Compound, Space group, Case, Method, Remark, Result, experiment
Ge4Si5C5, Cm, -1.2% uniaxial strain along [100], GFN1-xTB (tight binding), -, volume per atom 14.7 Å³/atom, -
C1 Ca3 Se1, Pm3̄m, -, PBEsol+D3(BJ), doubtful, aggregate compressional wave velocity VP 5.829 km s⁻¹; S-wave velocity of the polycrystalline material 3.648 km s⁻¹; Debye temperature from elastic constants 424.7 K, -
Al2 Ba1 O6 Zr1, R32, -, DFT-PBEsol, -, a-axis length 5.348 Å; c-axis lattice parameter 13.12 Å; mass density 5.802 g cm⁻³; average distance from each atom to its closest neighbor 1.996 Å, -
rock-salt ScN, Fm-3m, -3% biaxial strain in the (001) plane, DFT-PBEsol, -, D(E) averaged from about 0.2 eV below to about 0.2 eV above EF 0.036 states/eV per atom; strain energy 34.59 meV atom⁻¹; avg. in-plane stress (+ = tension) -17.56 GPa, -
I-AuBr, -, "+3% biaxial strain in the (001) plane, other dimensions held", PBE+D3(BJ), doubtful, average distance from each atom to its closest neighbor 2.455 Å; minimum first-shell distance around Au 2.455 Å; longest Au–neighbour distance in the first coordination sphere 2.455 Å, -
Cr3Si-type Ti₃Pt, -, +1.5% uniaxial strain along [111], MEAM (force field), -, strain energy 1.110 meV atom⁻¹; uniaxial tensile stress (negative in compression) 1.462 GPa, -
Ge1 S1 Se1, Pc, -, DFT-PBE, doubtful: it includes the strain energy of another functional's geometry, ΔHf -0.26 eV/atom, -
Cr3 In1 N1, Pm3̄m, -, DFT (LDA), -, ν_VRH 0.285; aggregate compressional wave velocity VP 7.269 km s⁻¹; S-wave velocity of the polycrystalline material 3.985 km s⁻¹; Debye temperature from elastic constants 588.8 K, -
ZrSiC2, P63mc, -1% biaxial strain in the (10-10) plane, HSE06@PBE, "doubtful: the k-points may have missed a band edge, or a crossing of bands", theoretical band gap 1.39 eV, -
As1 Ga3 P1 Sb1, P3m1, -, DFT (LDA), -, volume per atom 23.1 Å³/atom, -
Hf1 N2 Nb1, P6̄m2, -, r2SCAN+rVV10, -, D(E) averaged from about 0.2 eV below to about 0.2 eV above EF 0.329 states/eV per atom; mean Fermi velocity ⟨vF⟩ 4.743 10⁵ m/s, -
Hf1 Ta1 Te4, -, "sheet, +1% biaxial strain in its plane", DFT-PBE, -, average distance from each atom to its closest neighbor 2.841 Å; separation of the outermost nuclei along the surface normal 3.599 Å; minimum first-shell distance around Hf 2.881 Å; longest Hf–neighbour distance in the first coordination sphere 2.882 Å, -
Ge2 Mg1 O6 Zn1, R3, +3% biaxial strain in the (0001) plane, rigid-ion Morse (force field), -, volume per atom 10.3 Å³/atom, -
Cl2 Cu1 Na1, P4/mmm, -, DFT-PBE, -, ΔHf -1.01 eV/atom, -
ordered Cd₀.₅Hg₀.₅Se, P4̄m2, "+1% biaxial strain in the (001) plane, other dimensions held", DFT-PBE, -, average distance from each atom to its closest neighbor 2.711 Å; minimum first-shell distance around Se 2.704 Å; longest Se–neighbour distance in the first coordination sphere 2.729 Å, -
LaScO3, P3m1, -, MACE-MPA-0 (machine-learned potential), without LO-TO splitting, highest phonon wavenumber at q = 0 (without LO–TO splitting) 622 1/cm, -
Ga1 In1 O3, Pm3̄m, -, DFT-PBEsol, -, volume per atom 11.3 Å³/atom, Ga1 In1 O3 (P63/mmc): volume 11.42 Å³/atom (diffraction)
Mg2FeClBr5, P3m1, -, DFT (r2SCAN), -, D(E) averaged from about 0.2 eV below to about 0.2 eV above EF 0.318 states/eV per atom; spin polarization around the Fermi energy -100 %; largest single-site spin moment (m_max) 3.600 μB, -
As3 B1 Ga2, Imm2, -2% biaxial strain in the (010) plane, DFT (LDA), without LO-TO splitting, highest phonon wavenumber at q = 0 (without LO–TO splitting) 624 1/cm, -
tetragonal PbTiO₃, P4mm, +1.5% uniaxial strain along [110], DFT-PBEsol, -, lowest zone-center optical phonon frequency (negative if imaginary) 74.45 1/cm; ⟨ε∞⟩ 7.357; long-wavelength index of refraction (isotropic average) 2.712, "unstrained PbTiO3 (P4mm): electronic permittivity 6.25, refractive index 2.6977 (at 589 nm)"
Ge1 Mg2 N4 Sn1, Pc, +1.5% biaxial strain in the (100) plane, DFT-PBE, -, volume per atom 13.4 Å³/atom, -
Cu2O, Pn-3m, -, rev-vdW-DF2, -, volume per atom 13.1 Å³/atom, volume 12.96 Å³/atom (diffraction)
Cd1 Cl1 Cs1 I2, Pmmm, -, DFT (LDA), -, directionally averaged hole effective mass (harmonic mean) 0.595 m0, -
Cu5 Ge2, R3̄m, -, MACE-MPA-0 (machine-learned potential), -, ΔHf 0.06 eV/atom, -
B4 N5 Sc1, R3m, on the lattice of AlB4N5, DFT-PBE, -, directionally averaged hole effective mass (harmonic mean) 1.939 m0, -
Cu3 Ni1, R3̄m, -1% biaxial strain in the (0001) plane, DFT-PBE, -, theoretical band gap 0.00 eV, "unstrained Cu0.75Ni0.25 (alloy, Fm-3m): band gap 0 eV (metallic, no gap)"
Bi1 S2 Tl1, R3̄m, -, DFT (r2SCAN), -, m.p. 1019 K, melting point 740 °C
In4AlP2Sb3, Imm2, -1% biaxial strain in the (001) plane, DFT (r2SCAN), -, longest Al–neighbour distance in the first coordination sphere 2.658 Å; (001) out-of-plane strain 1.056 %, -
B1 C2 Ga2, I4/mmm, -, DFT-PBE, -, volume per atom 11.3 Å³/atom, -
As2 Ca1 Mg2, P3̄m1, -, RPBE, -, volume per atom 24.8 Å³/atom, volume 23.26 Å³/atom (diffraction)
Li2 O6 P1 Ta1, R3̄, -, DFT-PBE, -, mass density 5.859 g cm⁻³; average distance from each atom to its closest neighbor 1.803 Å; a-axis length 4.933 Å; c-axis lattice parameter 12.98 Å; mean bond length between the P site and its 6 nearest neighbours 1.723 Å, -
In1 O3 Ti1, Pm3̄m, -, DFT (r2SCAN), -, D(E) averaged from about 0.2 eV below to about 0.2 eV above EF 0.263 states/eV per atom, -